Calculated properties

We ran DFT-PBEsol on Rh (R-3m, No. 166) and found that its density of states N(E) averaged over approximately E_F ± 0.2 eV is 1.487 states/eV per atom, its average Fermi velocity is 4.104 10⁵ m/s, its Hill shear modulus is 139.1 GPa, its Hill-averaged Young's modulus is 360.6 GPa, its total energy with respect to the face-centered cubic phase is 28.82 meV atom⁻¹ and its Hill-averaged Poisson ratio is 0.297. When Rh (Fm-3m) is measured, the Poisson's ratio is 0.26 (polycrystal, 295 K). When Rh (fcc, Fm-3m) is measured, the shear modulus is 147 GPa and the Young's modulus is 380 GPa (298 K, annealed). We ran DFT-PBEsol on the Hf-Pd compound HfPd (P21/m, No. 11) (remark: doubtful: it relaxed to a cell whose proportions differ from the given one's by over 8%) and found that its density of states N(E) averaged over approximately E_F ± 0.2 eV is 0.668 states/eV per atom, its average Fermi velocity is 2.895 10⁵ m/s, its unscreened plasma energy averaged over polarisation directions is 3.480 eV and its product of resistivity and electron mean free path, averaged over directions is 16.24 10⁻¹⁶ Ω m².